DFT results

Task: estimate the DFT (r2SCAN) result for a neutral At vacancy defect (next to 1 Mg and 2 Sn) in a sheet of SnMgAt4 (36-atom cell, from the pure elements).
Answer: formation enthalpy 2.25 eV

Q: What does AM05 give for a neutral Ru vacancy in RuRhAl2 (Fm-3m) (32-atom cell) (remark: doubtful)?
A: The mean density of states in a window of roughly ±0.4 eV centred on EF is 0.394 states/eV per atom.

Task: estimate the hybrid DFT (HSE06) result for the Zr-Co-Ni compound Zr3Co8Ni (Cm).
Answer: mean density of states in a window of roughly ±0.4 eV centred on EF 0.413 states/eV per atom, near-EF spin polarization 7.75 % and largest atomic spin magnetic moment 1.999 μ_B

Task: estimate the HSE06+SOC result for a neutral Li vacancy in Cs2LiYI6 (Fm-3m) (40-atom cell).
Answer: theoretical largest spacing between adjacent energy levels near the Fermi level 3.596 eV, largest atomic spin magnetic moment 0.101 μ_B and maximum on-site orbital magnetic moment (absolute value) 0.091 μ_B

Task: estimate the DFT (PBEsol) result for Ru3RhAl4 (P4/mmm) (remark: without LO-TO splitting).
Answer: maximum zone-center phonon frequency (no LO-TO splitting) 371 cm⁻¹

Q: What does PET-OMat-S (machine-learned potential) give for In replacing Na (6-fold site) in Na-Au-Sn compound Na2AuSn3 (P63/mmc) (1 in 8)?
A: The substitution energy is 0.81 eV.

Task: estimate the DFT (PBEsol) result for the (10-10) face of Sc-Ti-Zn compound ScTi2Zn6 (P6/mmm) (12.7 Å film).
Answer: mean density of states in a window of roughly ±0.2 eV centred on EF 0.992 states/eV per atom

Task: estimate the DFT-LDA result for the Pd-Au-Cu-Sn compound PdAuCu2Sn2 (Imma) (remark: doubtful).
Answer: mean density of states in a window of roughly ±0.4 eV centred on EF 0.358 states/eV per atom

Q: What does hybrid DFT (HSE06) give for neutral Se on the Sn site (3-fold site) in Sn2Ge2SeTe3 (R3m) (32-atom cell, from the pure elements) (remark: doubtful: it includes the strain energy of another functional's geometry)?
A: The formation enthalpy is 1.75 eV.

Q: What does hybrid DFT (HSE06) give for the (010) face of ZnCu2SiO4 (C2/m) (5.6 Å film)?
A: The theoretical direct band gap is 2.826 eV.

Task: estimate the DFT (r2SCAN) result for the (001) face of V-Mo compound V8Mo3 (C2/m) (11.3 Å film).
Answer: average nearest-neighbor distance 2.473 Å, distance between the top and bottom atomic planes of the slab 10.23 Å and shortest nearest-neighbor distance 2.324 Å

Q: What does DFT (r2SCAN) give for Nb replacing Ag in beta-silver aluminate (1 in 8)?
A: The substitution energy is 0.39 eV.

Task: estimate the DFT (PBEsol) result for Lu replacing Sc (next to 6 Ag, 2 Bi and 6 Sc) in Sc-Ag-Bi compound Sc6Ag5Bi (C2/m) (1 in 12).
Answer: mean density of states in a window of roughly ±0.4 eV centred on EF 0.996 states/eV per atom

Q: What does SevenNet-0 (machine-learned potential) give for rubidium zirconium bromide (Rb2ZrBr6) (Fm-3m)?
A: The volume is 36.8 Å3/atom.

Task: estimate the DFT (r2SCAN) result for Hg replacing Al in Al2BeSiN4 (I-42m) (1 in 16).
Answer: a-axis lattice constant 4.234 Å, unit-cell edge length c 8.528 Å, mean dopant–neighbour distance over the 4 closest atoms 2.150 Å and volume change per atom 1.649 %

Task: estimate the DFT (PBEsol) result for Fe replacing Zr in zirconium monosulfide (P4/nmm) (1 in 16) (remark: doubtful).
Answer: total spin moment per cell 0.737 μ_B

Q: What does HISS give for the (110) face of Sc-Hf-Rh-Co compound ScHfRhCo (F-43m) (4.5 Å film)?
A: The theoretical E_gap is 0.00 eV.

Q: What does DFT-LDA give for Ag replacing Sn in Ti-Sn compound Ti2Sn (P63/mmc) (1 in 12) (remark: doubtful: it includes the strain energy of another functional's geometry)?
A: The substitution energy is 1.61 eV.

As measured, bulk Cu2SrSiS4 (trigonal) has a band gap of 3.04 eV.
Task: estimate the hybrid DFT (HSE06) result for the (100) face of Cu2SrSiS4 (I-42m) (6.1 Å film).
Answer: theoretical E_gap 2.55 eV

Q: What does DFT (r2SCAN) give for Be replacing Pd in Ta-Pd compound TaPd (P4/nmm) (1 in 16)?
A: The substitution energy is 1.16 eV.

Experimentally, undoped SrTiO3 (perovskite, I4/mcm) has a band gap of 3.22 eV (single crystal, 8 K, photoluminescence).
Q: What does HISS give for S replacing O (6-fold site) in tetragonal strontium titanate (I4/mcm) (1 in 24)?
A: The theoretical largest spacing between adjacent energy levels near the Fermi level is 3.507 eV and the theoretical energy gap between occupied and unoccupied states is 3.507 eV.

Task: estimate the hybrid DFT (HSE06) result for Sr3Ba12PTe14 (Fmm2) (remark: doubtful: the cells may be in different spin or electronic states, so their differences needn't come from the stated change).
Answer: theoretical largest spacing between adjacent energy levels near the Fermi level 1.892 eV

Task: estimate the hybrid DFT (HSE06) result for the (100) surface of WZnAl2 (I-4m2) (5.5 Å film).
Answer: electron work function 4.35 eV

Task: estimate the hybrid DFT (HSE06) result for the (110) face of chalcopyrite SnCdSb2 (4.6 Å film).
Answer: CBM depth below vacuum 4.11 eV